[r²SCAN] SbGaSO6 (P312): hole effective mass (harmonic mean over directions) = 0.468 m_0
[LDA] Ga4CO4 (I-4) (remark: doubtful): hole effective mass (harmonic mean over directions) = 0.992 m_0
[r²SCAN+D3(BJ)-ATM] rubidium hexafluorotantalate(V) (RbTaF6) (Fm-3m), +2% axial strain in the [001] direction (remark: without LO-TO splitting): ω_max(Γ) = 692 cm⁻¹
[GGA-PBEsol] BaNiO3 (P63mc): volume = 13 Å^3/atom [measured: volume 13.20 Å³/atom (diffraction)]